First-principles data

Compound  Space group  System  Theory  Result  measured
MgInAlTe4  I-4  -  r2SCAN+rVV10  magnetic moment 0.0 μB/atom  -
NaLi2Ba3F9  P63/mmc  compare: mixture  LDA against the same mixture  LDA energy relative to the mixture of competing phases 37 meV/atom  -
YFe2B2  I4/mmm  -  r2SCAN  bulk elastic modulus 142 GPa  -
NaCuFe2S4  Cm  -  r2SCAN+rVV10  calculated smallest valence-to-conduction band separation at the same k-point 1.15 eV  -
WCoSi  Cmcm  -  r2SCAN  elastic shear modulus 186 GPa; Young modulus 464 GPa  -
Cu2CoSnS4  I-42m  -  r2SCAN  elastic shear modulus 32 GPa; Young modulus 86 GPa  Young's modulus 58.9 GPa (polycrystal, 97% dense, from ultrasonic speeds of sound)
insoluble anhydrite (calcium sulphate)  -  -  HSE06  formation energy -2.3 eV atom⁻¹  formation enthalpy -1432.7 kJ/mol, or -2.4748 eV/atom (298 K)
CsMnP  P4/nmm  -  r2SCAN  volume per atom 38 Å³/atom  -